compound	space group	system	experiment	functional	remark	result
TlInSSe	P4/mmm, #123	pressure: 0.5 GPa	-	DFT (PBEsol)	-	average DOS within approximately ±0.2 eV of the Fermi level 0.473 states/eV per atom; mean magnitude of the group velocity on the Fermi surface 7.590 10⁵ m/s
L11 PtCo	-	-	PtCo (P4/mmm): ordered moment 1.7 μB (for Co, on a powder)	DFT (PBE)	-	average DOS within approximately ±0.2 eV of the Fermi level 1.101 states/eV per atom; mean magnitude of the group velocity on the Fermi surface 3.781 10⁵ m/s; DOS spin polarization near EF -66.65 %; max. atomic spin moment ms 1.905 Bohr magnetons
TaGe2	I4/mmm	+2% uniaxial strain along [100]	-	rev-vdW-DF2	-	average DOS within approximately ±0.2 eV of the Fermi level 0.289 states/eV per atom; mean magnitude of the group velocity on the Fermi surface 7.735 10⁵ m/s; E_strain 3.738 meV per atom; longitudinal stress in uniaxial tension (+) or compression (−) 3.387 GPa
NiAs-type NbS	P63/mmc, #194	-	-	vdW-DF2	doubtful: it relaxed to a cell whose proportions differ from the given one's by over 8%	average DOS within approximately ±0.2 eV of the Fermi level 1.369 states/eV per atom; mean magnitude of the group velocity on the Fermi surface 2.794 10⁵ m/s